{"formula": "HfTiO4", "sg": "F-43m", "xc": "HSE03", "calculated Eg [eV]": 5.54, "experimental value": "HfTiO4 (orthorhombic, Pbcn): optical gap = 3.42 eV (film, annealed, indirect allowed transition, XPS Hf:Ti 0.38:0.62, optical absorption)"}
{"formula": "Zn3MgO4", "sg": "Pmm2", "xc": "DFT (PBE)", "remark": "doubtful", "harmonic average of the effective mass of holes over crystal directions [m_e]": 0.598}
{"formula": "Bi3SbSeTe5", "sg": "Cm", "xc": "HSE06@PBE", "calculated smallest valence-to-conduction band gap at the same k-point [eV]": 0.832}
{"formula": "AlGa2P3", "sg": "Imm2", "xc": "HSE06@PBE", "calculated Eg [eV]": 2.37}
{"formula": "WTaTe8", "sg": "P422", "case": "-0.5% uniaxial strain along [001]", "xc": "SevenNet-0 (machine-learned potential)", "remark": "doubtful: it relaxed to a cell whose proportions differ from the given one's by over 8%", "strain energy Es [meV/atom]": 0.048, "σ_uniaxial (tensile > 0) [GPa]": -0.088}
{"formula": "TiGeSiO6", "sg": "P2", "xc": "DFT (PBEsol)", "cell volume per atom [Å³/atom]": 16.7}
{"formula": "RuCa2H6", "sg": "Fm-3m", "xc": "MACE-MPA-0 (machine-learned potential)", "cell volume per atom [Å³/atom]": 10.5}
{"formula": "L12 Pt3Fe", "xc": "r2SCAN meta-GGA", "remark": "not the ground state", "cell volume per atom [Å³/atom]": 14.7, "experimental value": "volume = 14.42 Å³/atom (diffraction)"}
{"formula": "RuZrSr2O6", "sg": "I4/m", "case": "-2.4% biaxial strain in the (100) plane", "xc": "DFT (PBE)", "cell volume per atom [Å³/atom]": 12.9}
{"formula": "AlGaO3", "sg": "R3c", "case": "+2.4% biaxial strain in the (0001) plane", "xc": "DFT (PBEsol)", "strain along the (0001) plane normal [%]": -1.456}
{"formula": "SnSi3", "sg": "R3m", "xc": "r2SCAN meta-GGA", "remark": "without LO-TO splitting", "top zone-centre optical mode [cm^-1]": 474}
{"formula": "Li6O2ClBr", "sg": "P4/mmm", "xc": "MACE-MPA-0 (machine-learned potential)", "K0 [GPa]": 57}
{"formula": "GaInY2O6", "sg": "R3", "xc": "MACE-MPA-0 (machine-learned potential)", "frequency of the lowest Γ-point optical mode (negative values denote imaginary frequencies) [cm^-1]": 131.3}
{"formula": "Hg2STe", "sg": "P3m1", "case": "+1% uniaxial strain along [0001]", "xc": "DFT (PBEsol)", "average Poisson strain [%]": -0.327}
{"formula": "AlGaIn2As4", "sg": "Cm", "xc": "r2SCAN meta-GGA", "cell volume per atom [Å³/atom]": 25.5}
{"formula": "Y2Se3 (yttrium(III) selenide)", "sg": "R-3m", "case": "on the lattice of Bi2Se3", "xc": "PBE+D3(BJ)", "remark": "without LO-TO splitting", "top zone-centre optical mode [cm^-1]": 215}
{"formula": "NaTl-type LiCd", "sg": "Fd-3m", "xc": "DFT (PBEsol)", "cell volume per atom [Å³/atom]": 18.0}
{"formula": "Ge3Si", "sg": "P3m1", "xc": "DFT (PBEsol)", "frequency of the lowest Γ-point optical mode (negative values denote imaginary frequencies) [cm^-1]": 52.70}
{"formula": "NiAg3", "sg": "P4/mmm", "case": "-1.5% uniaxial strain along [110]", "xc": "DFT (PBEsol)", "average Poisson strain [%]": 0.648}
{"formula": "MnCoS", "sg": "P-43m", "xc": "SevenNet-l3i5 (machine-learned potential)", "K0 [GPa]": 159}
{"formula": "Nb3WSe7Te", "sg": "P3m1", "case": "-0.75% biaxial strain in the (0001) plane", "xc": "r2SCAN+D3(BJ)", "a [angstrom]": 3.415, "c-axis lattice parameter [angstrom]": 26.20, "calculated density [g/cm³]": 7.172, "avg. NN distance rNN [angstrom]": 2.591, "shortest Nb nearest-neighbour distance [angstrom]": 2.562, "distance from niobium to the furthest atom in its first coordination sphere [angstrom]": 2.778}
{"formula": "Cs3V2F9", "sg": "P63/mmc", "xc": "PBE+U", "cell volume per atom [Å³/atom]": 20.0}
{"formula": "Ti2HfCa3O9", "sg": "P-3m1", "xc": "DFT (PBEsol)", "average electron effective mass [m_e]": 0.61}
{"formula": "TaWTe4", "case": "sheet, -1% biaxial strain in its plane", "xc": "revPBE", "work function [eV]": 4.58}
{"formula": "CuAgF2", "sg": "P4/mmm", "xc": "r2SCAN+D3(BJ)", "remark": "doubtful", "density of states N(E) averaged over approximately EF ± 0.2 eV [states/eV per atom]": 0.352}
{"formula": "PdAgKBr4", "sg": "Pmmm", "xc": "DFT-LDA", "remark": "doubtful: the gap is so narrow that the bands may be inverted", "average electron effective mass [m_e]": 0.56}
{"formula": "CuAuGe2", "sg": "P-3m1", "xc": "DFT-LDA", "density of states N(E) averaged over approximately EF ± 0.2 eV [states/eV per atom]": 0.355, "avg. Fermi velocity vF [10⁵ m/s]": 9.914}
{"formula": "Sr3CdFe2O6", "sg": "C2/m", "case": "+1.6% biaxial strain in the (100) plane, other dimensions held", "xc": "DFT (PBE)", "remark": "doubtful", "density of states N(E) averaged over approximately EF ± 0.4 eV [states/eV per atom]": 0.319, "degree of spin polarisation around EF [%]": -53.69}
{"formula": "Mo2SSe3", "sg": "P-3m1", "case": "-1.6% biaxial strain in the (0001) plane", "xc": "HSE06@PBE", "calculated Eg [eV]": 0.90}
{"formula": "zinc-blende gallium nitride", "sg": "F-43m", "xc": "PET-OMat-S (machine-learned potential)", "Vickers hardness predicted by an empirical model [GPa]": 16.01, "polycrystalline longitudinal sound velocity [km s⁻¹]": 7.204, "transverse sound velocity vt of the polycrystalline aggregate [km s⁻¹]": 4.235, "Debye temperature derived from elastic moduli [K]": 614.6, "experimental value": "Knoop hardness = 1830 kgf/mm² (zincblende); GaN (P63mc): longitudinal speed of sound = 7.799 km/s (single crystal, average of measured single-crystal elastic constants), transverse speed of sound = 4.44 km/s (from the single-crystal elastic constants); GaN (wurtzite, P63mc): Debye temperature = 600 K"}
{"formula": "PtMnTe2", "sg": "Imm2", "xc": "DFT (PBEsol)", "distance from manganese to the furthest atom in its first coordination sphere [angstrom]": 2.820}
{"formula": "Sn4S5Se3", "sg": "R3m", "case": "+0.8% biaxial strain in the (0001) plane", "xc": "DFT-LDA", "remark": "doubtful", "harmonic average of the effective mass of holes over crystal directions [m_e]": 0.982}